First-principles data

crystal	symmetry	case	method	remark	result	experiment
C	Ia-3	+2.4% biaxial strain in the (110) plane, other dimensions held	DFT (PBEsol)	-	conduction-band effective mass 0.43 m0	unstrained C (diamond, Fd-3m): electron mass = 0.386 m_e (single crystal, conductivity, time-resolved cyclotron resonance)
MnCaSSe	#8	-	DFT (PBEsol)	-	net magnetic moment μ 0.00 μB per atom	-
PdNiGeSi	Pmn21	-	r2SCAN meta-GGA	-	average volume per atom 14.1 Å³ per atom	-
TaKS$_3$	#160	-	r2SCAN meta-GGA	-	formation energy -1.20 eV/atom	-
Hg3S2Se	P3m1	at 4 GPa	PET-OMAD-S (machine-learned potential)	without LO-TO splitting	highest-frequency Γ mode without LO–TO splitting 295 cm-1	-
trigonal tellurium	-	1 GPa	DFT-LDA	-	average volume per atom 30.2 Å³ per atom	Te (P3221) at ambient pressure: volume = 33.77 Å³/atom (diffraction)
Al$_2$Ga$_2$N$_3$As	#156	with the lattice vectors of Ga$_2$Al$_2$N$_3$P	DFT (PBEsol)	-	N(E) within ~0.2 eV of E$_F$ 0.159 states/eV per atom	-
half-Heusler BiCoZr	-	-	mBJ	-	calculated bandgap 1.03 eV	-
ScGe$_2$SbTe$_5$	#156	biaxially strained by +2.4% in the (0001) plane	GW (G₀W₀@PBE)	-	calculated bandgap 0.52 eV	-
AlGa$_2$NAs$_2$	#156	-	DFT (PBEsol)	-	formation energy -0.26 eV/atom	-
TiCl4	P2/c	on the lattice of HfCl4	PBE+D3(BJ)	-	mean distance to the closest neighbouring atom 2.271 angstrom; mean distance between the titanium site and the 6 closest atoms 2.387 angstrom	-
MoWS$_2$Se$_2$	#156	1 GPa	PET-MAD-S 1.6+D3(BJ) (machine-learned potential)	-	average volume per atom 18.8 Å³ per atom	-